orthorhombic Al₄ScN₅ [Immm], (001) plane strained biaxially by -3.6% by MGGAC => calculated minimum direct band gap 2.218 eV [measured: Al0.8Sc0.2N (alloy, P63mc): band gap 5.0 eV (film, absorption edge from spectroscopic ellipsometry)]
rhombohedral Ga₂Bi₂Se₃Te₃ [R3m], constrained to the Bi₂Sb₂Se₃Te₃ lattice by HSE06 hybrid DFT => calculated band-gap energy 0.5 eV
orthorhombic tungsten tetraboride [Immm] by HISS+SOC => calculated band-gap energy 0.0 eV
La6In2N [Fm-3m] by PET-OMat-S (machine-learned potential) => lowest zone-center optical phonon frequency (negative if imaginary) 31.72 cm⁻¹
monoclinic InBAs₂ [Cm] by r2SCAN meta-GGA => volume 21 Å^3/atom
orthorhombic Hg₃CdTe₄ [Pmn2₁], (001) plane strained biaxially by -0.75% by HSE06 hybrid DFT => calculated minimum direct band gap 0.331 eV
trigonal V₂TiS₆ [P3̄1m] by rev-vdW-DF2 => net magnetic moment μ 0.1 μB/atom
PdF2-type nickel difluoride, moments aligned in the same direction by WC => net magnetic moment μ 0.7 μB/atom
cubic triiron silicide [Fm3̄m], ε_[111] = -1.5%, uniaxial by GGA-PBEsol (remark: doubtful) => elastic strain energy 3.254 meV atom⁻¹
delafossite silver aluminium oxide [R3̄m] by WC => conduction-band effective mass 0.48 m_0
monoclinic LiScBaTe₃ [P2₁/m] by HSE06 hybrid DFT => mass per unit volume 5.028 g/cm3, average nearest-neighbor distance ⟨dNN⟩ 2.912 Å, cell length a 9.052 Å, b-axis lattice constant 4.414 Å, c-axis lattice parameter 9.869 Å, cell angle beta (conventional cell) 106.7 °
trigonal Pb₂Zr₃HfAs₂ [P3̄m1], 0% unlike-species pairs, P3̄m1 ordering by r2SCAN meta-GGA => formation energy -0.8 eV per atom
triclinic C₂₈H₁₅N₅ [P1̄], P = 1 GPa by DFT-LDA => volume 9 Å^3/atom [measured: C28H15N5 (P-1) at ambient pressure: volume 10.91 Å³/atom (293 K, diffraction)]
trigonal Al₃Ga₃In₂P₈ [P3m1] by HSE06 hybrid DFT => calculated minimum direct band gap 1.921 eV, hole effective mass (harmonic mean over directions) 0.399 m_0
tetragonal AZTS [P4̄2c] by MACE-MPA-0 (machine-learned potential) => elastic stiffness c44 24.10 GPa, Poisson's ratio (Hill) 0.365, isotropic aggregate VP 3.910 km s⁻¹, S-wave velocity of the polycrystalline material 1.802 km s⁻¹, θD from elastic constants 210.6 K
tetragonal Pd₄Sr₂Si₃ [I4̄m2] by r2SCAN meta-GGA => mass per unit volume 6.297 g/cm3, average nearest-neighbor distance ⟨dNN⟩ 2.613 Å, cell length a 4.346 Å, c-axis lattice parameter 19.13 Å, mean first-shell distance at the Pd site 2.481 Å